DFT results

hexagonal NbReSe2Te2 (space group P-6m2) was studied in rev-vdW-DF2, where its volume equals 23.5 Å³ per atom.
tetragonal H5InK2 (space group P4/mmm) was studied in DFT-HSE06, where its volume equals 18.1 Å³ per atom.
Within DFT-PBEsol, monoclinic KPb2Rb3Zn2 (space group Pm) (-1.5% (001) biaxial strain) is found to have a volume of 37.7 Å³ per atom.
hexagonal magnesium indium sulfide (space group P6_3mc) (uniaxial strain ∥ [1-100]: +0.5%) was studied in r2SCAN+D3(BJ), where its volume equals 23.3 Å³ per atom. When unstrained MgIn2S4 (Fd-3m) is measured, the volume is 21.80 Å³/atom (diffraction).
hexagonal Al6CoCu (space group P-6m2) was studied in DFT-r2SCAN, where its volume equals 14.4 Å³ per atom.
Within rVV10, monoclinic C8H18N2Te4 (space group C2/m) (+1.5% (100) biaxial strain) is found to have a volume of 13.6 Å³ per atom.
Within AM05, RbPbIBr2 (space group Cmc21) is found to have a volume of 39.5 Å³ per atom.
Within SevenNet-0 (machine-learned potential), tetragonal AgAsCaS4 (space group I-4) is found to have a volume of 28.2 Å³ per atom.